Lattice constant c, by material and method

BaRh2P2 (I4/mmm). Calculations give 12.56 Å with PBEsol, 12.74 Å with PBE and 12.78 Å with r2SCAN. Measurements give 12.576 Å (ThCr2Si2-type tetragonal, ceramic, 300 K, powder XRD) and 12.574 Å (ThCr2Si2-type tetragonal, single crystal, single-crystal X-ray diffraction).

Tb2PtAl6Si4 (R-3m). Calculations give 50.38 Å with PBEsol. In the lab it is 50.993 Å (293 K, diffraction).

collapsed tetragonal CaFe2As2 (I4/mmm). Calculations give 10.2 Å with PBEsol. In the lab it is 11.701 Å (powder X-ray diffraction), 11.667 Å (tetragonal, 175 K) and 11.75 Å (powder X-ray diffraction with Si standard).

PtO (P42/mmc). Calculations give 5.266 Å with PBEsol and 5.299 Å with r2SCAN. Measurements give 5.34 Å (tetragonal), 5.33 Å (B17 type) and 5.35 Å (PtS type).

AlB2-type TaB2 (P6/mmm). Calculations give 3.287 Å with HSE06, 3.327 Å with PBE, 3.264 Å with LDA, 3.286 Å with PBEsol and 3.28 Å with PBE0. In the lab it is 3.241 Å (AlB2 type), 3.226 Å (hexagonal) and 3.265 Å (hexagonal).

UFe2Ge2 (I4/mmm). Calculations give 9.47 Å with PBEsol. Experiment gives 9.964 Å (ThCr2Si2 type).

paraelectric BaAl2O4. Calculations give 8.885 Å with HSE06 and 8.894 Å with r2SCAN. Measurements give 8.795 Å.

hexagonal ZnIn2S4 (P-3m1). Calculations give 25.07 Å with HSE06+D3 and 24.78 Å with r2SCAN+D3(BJ). In the lab it is 24.68 Å (structure determination).

CaCuBi (P63/mmc). Calculations give 8.101 Å with PBEsol. In the lab it is 8.1 Å (single crystal, single-crystal X-ray photographs) and 8.053 Å (BeZrSi type).

TlIO3 (R3m). Calculations give 8.067 Å with r2SCAN and 8.19 Å with HSE06. In the lab it is 7.923 Å (trigonal).

jacutingaite-type Pd2HgSe3. Calculations give 5.422 Å with PBE. Measurements give 5.283 Å (powder diffraction).

BaCdSbF (P4/nmm). Calculations give 9.776 Å with r2SCAN, 9.654 Å with PBEsol, 9.928 Å with PBE and 9.394 Å with LDA. Experiment gives 9.74 Å (single crystal, 200 K, single-crystal diffraction).